Calculated properties

compound, space group, case, theory, remark, result, measured
AgCs4I3, "Cmmm, orthorhombic", at 2 GPa, DFT (PBEsol), without LO-TO splitting, highest zone-center phonon frequency 95 cm-1, -
InScMgS4, "Imma, orthorhombic", -, DFT (PBEsol), without LO-TO splitting, highest zone-center phonon frequency 378 cm-1, -
C15 Co2Ti, "Fd-3m, cubic", +3% biaxial strain in the (110) plane, DFT (PBEsol), -, "density of states within about 0.2 eV of the Fermi level 1.482 states/eV per atom; energy relative to the unstrained cell 27.23 meV/atom; mean in-plane stress, positive in tension 11.59 GPa", -
SrLuAgSe3, Cmcm, -, r2SCAN+D3(BJ), -, theoretical band gap 1.76 eV, -
BeSnPAs, Cc, -, DFT (r2SCAN), -, volume 21.0 Å³/atom, -
Sn6AuNi5, "R-3, rhombohedral", -0.75% biaxial strain in the (0001) plane, hybrid DFT (HSE06), -, theoretical band gap 0.00 eV, -
GaRuZr, "Imma, orthorhombic", -, DFT-LDA, -, density of states within about 0.2 eV of the Fermi level 1.016 states/eV per atom, -
ScBi3S3Te3, "Pm, monoclinic", -, rVV10, -, lowest optical phonon at the zone centre (negative if imaginary) 37.68 cm⁻¹, -
BiAl2AsTe4, "P2/m, monoclinic", -, PET-OMat-S (machine-learned potential), -, elastic Debye temperature 190.6 K, -
BiCoS, "Pmn21, orthorhombic", -, DFT (PBEsol), -, volume 17.6 Å³/atom, -
InPt2Mg, "I4/mmm, tetragonal", +1.5% biaxial strain in the (001) plane, DFT-LDA, -, volume 16.1 Å³/atom, -
Zn3Ca2BaO3S3, "R3, rhombohedral", -, hybrid DFT (HSE06), -, formation energy -1.94 eV/atom, -
ordered Hf0.5Ti0.5N, "P-3m1, trigonal", -, LDA (VWN), -, theoretical band gap 0.00 eV, -
AISe, "R-3m, rhombohedral", "+1.5% biaxial strain in the (11-20) plane, other dimensions held", DFT (PBEsol), -, "density of states within about 0.2 eV of the Fermi level 0.383 states/eV per atom; mean Fermi velocity 4.462 10⁵ m/s; energy relative to the unstrained cell 4.745 meV/atom; mean in-plane stress, positive in tension 2.237 GPa", -
Ni4TaHfSi4, "Cmmm, orthorhombic", at 20 GPa, optPBE-vdW, -, lowest optical phonon at the zone centre (negative if imaginary) 100.2 cm⁻¹, -
HfSiC2, Cm, -, PBEsol on HSE06 bands with spin–orbit coupling, doubtful, electron mobility at 300 K (mean over directions) 299.3 cm²/(V s); hole mobility at 300 K (mean over directions) 31.74 cm²/(V s), -
magnetite (ferrosoferric oxide), "Fd-3m, cubic", -, hybrid DFT (HSE06), -, density of states within about 0.4 eV of the Fermi level 0.227 states/eV per atom; spin polarisation near the Fermi level -100 %, -
GaScRb2Br6, "R-3, rhombohedral", -, vdW-DF3-opt1, doubtful: the cell is unstable against strain in DFT, elastic constant C11 29.81 GPa; elastic constant C12 23.73 GPa; elastic constant C13 15.45 GPa; elastic constant C33 21.05 GPa; elastic constant C44 -5.70 GPa, -
Sn2Ge5C, "R3m, rhombohedral", -, PET-MAD-S 1.6 (machine-learned potential), without LO-TO splitting, highest zone-center phonon frequency 503 cm-1, -
Sn3Ni2, "P-3m1, trigonal", -, DFT (PBEsol), without LO-TO splitting, highest zone-center phonon frequency 172 cm-1, -
beta-molybdenum monoboride, -, +1.2% biaxial strain in the (100) plane, MACE-MPA-0 (machine-learned potential), -, volume 10.5 Å³/atom, unstrained MoB (I41/amd): volume 10.23 Å³/atom (diffraction)
SnLa2MgO6, "R-3, rhombohedral", +1.6% uniaxial strain along [0001], DFT (PBEsol), -, volume 12.9 Å³/atom, -
SnZnCdO4, "Imma, orthorhombic", -, DFT (r2SCAN), -, theoretical band gap 1.12 eV, -
beryllium monosulfide, "P-3m1, trigonal", -, DD-RSH-CAM, -, theoretical band gap 5.18 eV, BeS (F-43m): band gap 5.5 eV
ordered HfS1.5Se0.5, "P-3m1, trigonal", -, DFT (r2SCAN), doubtful: it includes the strain energy of another functional's geometry, formation energy -1.76 eV/atom, -
rutile ruthenium oxide, -, -2.25% biaxial strain in the (001) plane, DFT-LDA, -, lowest optical phonon at the zone centre (negative if imaginary) 163.0 cm⁻¹, -
CaSiTeO6, "P-6c2, hexagonal", +1.5% uniaxial strain along [0001], revM06, -, theoretical band gap 7.49 eV, -
PbSi4C, Imm2, -, PET-OMat-S (machine-learned potential), without LO-TO splitting, highest zone-center phonon frequency 579 cm-1, -
ordered Mg0.5Cd0.5S, "R3m, rhombohedral", +1% uniaxial strain along [0001], DFT (PBEsol), -, "energy relative to the unstrained cell 0.442 meV/atom; uniaxial stress, positive in tension 0.692 GPa", -
Bi2Ca2RbCs, "P4mm, tetragonal", -, WC, doubtful, hole mass (harmonic mean over directions) 2.412 m_e, -
Nb2W2CN3, "Amm2, orthorhombic", -, DFT (PBEsol), -, bulk modulus 374 GPa, -
TaMoC2, "P3m1, trigonal", -, vdW-DF-C09, -, density of states within about 0.2 eV of the Fermi level 0.450 states/eV per atom, -